Calculated properties

Task: estimate the GGA-PBE result for wurtzite AlP [P6$_{3}$mc] (under uniaxial strain of +3% in the [1$\bar{1}$00] direction, other dimensions fixed).
Answer: calculated bandgap 1.76 eV
Experiment gives unstrained AlP (F-43m) a band gap of 2.45 eV (300 K, indirect).

Task: estimate the HSE result for MgSnN$_{2}$ [R3m].
Answer: calculated bandgap 0.61 eV
When MgSnN2 (alloy, Fm-3m) is measured, the band gap is 2.3 eV.

Q: What does RPBE+D3 give for AuSbTe$_{2}$ [R$\bar{3}$m]?
A: The calculated bandgap is 0.00 eV.

Q: What does GGA-PBE give for CdHg2Te3 [Imm2]?
A: The calculated bandgap is 0.00 eV.

Task: estimate the GW (G0W0 from PBE) result for Na3BrI2 [P-3m1] (+3% biaxial strain in the (0001) plane, other dimensions held).
Answer: calculated bandgap 5.27 eV

Q: What does HSE06@PBE give for Li$_{2}$TaSbO$_{6}$ [R3] (+1% isotropic strain within the (0001) plane)?
A: The calculated bandgap is 5.10 eV.

Task: estimate the HSE06@PBE result for GaYSb$_{2}$ [P3m1].
Answer: calculated bandgap 0.49 eV

Task: estimate the HSEsol result for Al$_{2}$GeO$_{4}$F$_{2}$ [Pnma].
Answer: calculated bandgap 6.38 eV